DFT results

- lanthanum scandate in P-6m2: DFT-PBEsol ΔHf -3.29 eV per atom
- titanium tantalum tungsten nitride (TiTa2W3N6) in P3m1: PET-OMat-S (machine-learned potential) wavenumber of the lowest-lying optical phonon at the Brillouin zone centre (negative if imaginary) 50.40 cm⁻¹
- NbAu4 in I4/m, -1.6% uniaxial strain along [001]: DFT-r2SCAN calculated Eg 0.00 eV
- Si3GeSn2 in P3m1: GFN1-xTB (tight binding) atomic volume 25.7 A^3/atom
- delafossite AgAlO2 in R-3m, at 6 GPa: DFT-r2SCAN atomic volume 10.6 A^3/atom [observed: AgAlO2 (P63/mmc) at ambient pressure: volume 11.09 Å³/atom (diffraction)]
- orthorhombic tungsten diphosphide, +2% biaxial strain in the (001) plane, other dimensions held: HISS density of states within about 0.2 eV of the Fermi energy 0.143 states/eV per atom, E_strain 18.89 meV per atom, mean in-plane stress (negative in compression) 10.01 GPa
- titanium zirconium nickel antimonide (Ti2ZrNi4Sb4) in I-42m, +1.5% shear strain between [100] and [001]: DFT-PBEsol calculated min. direct gap 1.027 eV
- francium molybdenum silver iodide (Fr2MoAgI6) in Fm-3m: DFT-r2SCAN conduction-band effective mass 0.30 mₑ
- Al5N3P2 in R-3m: DFT-PBEsol wavenumber of the lowest-lying optical phonon at the Brillouin zone centre (negative if imaginary) 116.7 cm⁻¹
- CaTeF6 in Fm-3m: WC ΔHf -2.74 eV per atom
- CaRhPtO6 in P312: DFT-PBEsol elastic tensor component C13 73.18 GPa, elastic tensor component C33 95.62 GPa, elastic tensor component C44 46.26 GPa, maximum local spin moment 0.862 μ_B, Poisson's ratio (Voigt–Reuss–Hill average) 0.316, longitudinal sound velocity vl (polycrystalline) 5.074 km/s
- D022 niobium trialuminide in I4/mmm, -1.5% uniaxial strain along [100]: DFT-HSE06 density of states within about 0.2 eV of the Fermi energy 0.111 states/eV per atom, E_strain 2.539 meV per atom, uniaxial tensile stress (negative in compression) -3.485 GPa
- magnesium zinc telluride (MgZnTe2) in P-4m2, -1.5% biaxial strain in the (001) plane: DFT-PBEsol wavenumber of the lowest-lying optical phonon at the Brillouin zone centre (negative if imaginary) 37.41 cm⁻¹, one-third of the trace of the high-frequency dielectric tensor 7.136, directionally averaged long-wavelength refractive index 2.671, linear birefringence (e-ray index minus o-ray index) -0.032
- intermetallic MgPtPd2 in P4/mmm, +2% biaxial strain in the (001) plane: LAK density of states within about 0.2 eV of the Fermi energy 0.850 states/eV per atom, ⟨vF⟩ 3.961 10⁵ m/s
- yttrium titanium niobium germanide (YTiNb2Ge2) in P4mm: HSEsol density of states within about 0.2 eV of the Fermi energy 0.556 states/eV per atom
- Cd3ZnSe3Te in Cm, +1.5% uniaxial strain along [100]: DFT-r2SCAN E_strain 0.982 meV per atom, uniaxial tensile stress (negative in compression) 0.733 GPa
- B2 CoFe in Pm-3m: DFT-r2SCAN magnetization M 2.41 μB per atom [observed: saturation moment per atom 2.35 μB (CsCl type (B2), atomically ordered)]
- intermetallic YAu5 in P6/mmm: MACE-MPA-0 (machine-learned potential) bulk elastic modulus 106 GPa
- intermetallic Ca3Mg3Ag2Au4 in Cm: DFT-r2SCAN mean interatomic distance between gold and its 10 nearest neighbouring atoms 2.992 Å, mean interatomic distance between silver and its 10 nearest neighbouring atoms 3.022 Å
- intermetallic TaIrGa5 in P4/mmm, on the lattice of ZrIrGa5: DFT-r2SCAN ⟨dNN⟩ 2.634 Å, average distance from the Ta site to its 14 nearest neighbors 2.959 Å
- intermetallic HfCuAl in P-6m2: DFT-PBEsol atomic volume 16.0 A^3/atom
- Ta5As2P3 in P-6m2: N12 density of states within about 0.2 eV of the Fermi energy 0.133 states/eV per atom
- GeSi6C in P3m1: DFT-PBEsol atomic volume 17.8 A^3/atom
- SrAl2Sb2 in R-3m: DFT-r2SCAN atomic volume 30.2 A^3/atom
- CsCaScF6 in P-6: PET-MAD-S 1.6 (machine-learned potential) atomic volume 13.7 A^3/atom
- D022 NbGa3, +0.8% uniaxial strain along [001]: DFT (LDA) density of states within about 0.2 eV of the Fermi energy 0.170 states/eV per atom, ⟨vF⟩ 3.424 10⁵ m/s
- PdNiSi2 in Pmm2: BLYP calculated Eg 0.00 eV
- MgCd2HgO4 in R3m: PET-OMat-S (machine-learned potential) elastic tensor component C44 15.25 GPa, Poisson's ratio (Voigt–Reuss–Hill average) 0.393, longitudinal sound velocity vl (polycrystalline) 4.203 km/s, S-wave velocity of the polycrystalline material 1.766 km/s, Debye characteristic temperature from elastic data 235.5 K
- Pb2Sn2SeTe3 in R3m: MACE-MPA-0 (machine-learned potential) wavenumber of the lowest-lying optical phonon at the Brillouin zone centre (negative if imaginary) 28.96 cm⁻¹
- TaVN2 in Pmn21: PET-MAD-S 1.6 (machine-learned potential) ΔHf -0.94 eV per atom
- cubic Laves phase TiCo2: HISS+SOC (remark: without LO-TO splitting) top zone-centre optical mode 395 cm⁻¹
- GeSi3C3Sn in Amm2: BEEF-vdW density of states within about 0.2 eV of the Fermi energy 0.103 states/eV per atom